DFT results

| formula | symmetry | system | observed | method | remark | result |
|---|---|---|---|---|---|---|
| TiTaC | R3m | - | - | DFT-PBEsol | - | theoretical electronic band gap 0.00 eV |
| TaPbPCl | P3m1 | - | - | DFT (LDA) | doubtful: it includes the strain energy of another functional's geometry | ΔHf -0.69 eV per atom |
| LaFeSi | P4/nmm | (100) face, 12.1 Å film | - | DFT-r2SCAN | doubtful | D(E) averaged from about 0.2 eV below to about 0.2 eV above EF 0.961 states/eV per atom |
| LiMg2Ga | Fm-3m | Al substituting for Li (Al(Li)), 1 in 8 | - | DFT (LDA) | - | lattice parameter a 6.548 angstrom; average distance from the impurity site to the 8 nearest atoms 2.841 angstrom; volumetric strain based on volume per atom 0.858 % |
| SnSSe | Cm | - | - | PBE+D3(BJ) | - | atomic volume 24.1 Å³/atom |
| ordered In0.75Ga0.25P | P-43m | neutral antisite In on the Ga sublattice (In(Ga)), 32-atom cell, from the pure elements | - | PET-OMat-S (machine-learned potential) | - | ΔEf 0.29 eV |
| MgV2O6 (magnesium metavanadate) | C2/m | (010) face, 5.2 Å film | - | HSEsol | - | theoretical electronic band gap 4.12 eV |
| ordered Sb2Se1.5S1.5 | Pmn2_1 | ultrathin sheet, 1 layer | Sb2Se1.5S1.5 (alloy, Pnma): band gap 1.33 eV (nanostructure, optical absorption) | HSE06@PBE | - | theoretical electronic band gap 1.62 eV |
| NbAs2 (niobium diarsenide) | I4/mmm | (110) face, 12.0 Å film | - | DFT-r2SCAN | - | electron work function 4.30 eV |
| ZnCd2SSe2 | Cm | neutral antisite Se on the S sublattice (Se(S)), 30-atom cell, from the pure elements | - | PET-OMat-S (machine-learned potential) | - | ΔEf 0.06 eV |
| Ga2SbBi | R3m | (11-20) face, 4.5 Å film | - | DFT-PBE | - | EA 3.82 eV |
| InGaS3 | R32 | neutral antisite In on the Ga sublattice (In(Ga)), 30-atom cell, from the pure elements | - | PET-OMat-S+D3(BJ) (machine-learned potential) | - | ΔEf -0.07 eV |
| CaZnCd2O4 | P-42m | - | - | DFT (LDA) | - | ΔHf -1.82 eV per atom |
| Al2CS | R3m | neutral O interstitial (O(i)), 28-atom cell, from the pure elements | - | SCAN | doubtful: it includes the strain energy of another functional's geometry | ΔEf -1.66 eV |
| PbMnI4 | R-3m | Br substituting for I (Br(I)) (next to 3 Mn), 1 in 16 | - | HSEsol | - | theoretical maximum bandgap in the neighbourhood of the Fermi energy 2.845 eV; theoretical ε(lowest unoccupied) − ε(highest occupied) 2.845 eV; total spin moment per cell 20 Bohr magnetons; largest on-site spin moment 4.631 Bohr magnetons |
| CdI2-type platinum diselenide | - | - | - | r2SCAN+rVV10 | - | D(E) averaged from about 0.4 eV below to about 0.4 eV above EF 0.219 states/eV per atom |
| YScInN3 | I4mm | (110) face, 9.5 Å film | - | DFT-PBE | - | EA 3.00 eV |
| chalcopyrite silver gallium selenide | - | (110) face, 4.3 Å film | - | DFT-PBE | - | EA 3.84 eV |
| Hf4AgCu | C2/m | (100) face, 5.7 Å film | - | DFT (LDA) | doubtful: it includes the strain energy of another functional's geometry | surface energy per unit area 3.16 J/m^2 |
| ReFe3 | P6_3/mmc | (0001) face, 4.0 Å film | - | DFT-r2SCAN | doubtful | D(E) averaged from about 0.2 eV below to about 0.2 eV above EF 1.350 states/eV per atom; spin polarization ratio near the Fermi energy -55.64 %; largest on-site spin moment 2.007 Bohr magnetons |
| ScGa2AlO6 | R3 | - | - | DFT-PBEsol | - | G_Hill 95.29 GPa; Young's modulus (Voigt–Reuss–Hill average) 248.4 GPa; C11 367.4 GPa; C12 170.2 GPa; C13 126.5 GPa; C33 325.6 GPa |
| ordered PbZr0.5Ti0.5O3 | P4mm | - | - | PBE+rVV10L | - | theoretical maximum bandgap in the neighbourhood of the Fermi energy 1.692 eV; theoretical ε(lowest unoccupied) − ε(highest occupied) 1.692 eV |
| PbSb2O6 | P-31m | (11-20) surface, 8.1 Å film | - | DFT-PBE | - | average nearest-neighbour interatomic distance 2.022 angstrom; film thickness (nucleus to nucleus) 7.742 angstrom; smallest interatomic separation 1.898 angstrom |
| RuCoCuAl3 | Amm2 | (010) face, 6.2 Å film | - | DFT-PBEsol | - | D(E) averaged from about 0.2 eV below to about 0.2 eV above EF 0.639 states/eV per atom; spin polarization ratio near the Fermi energy 0.62 % |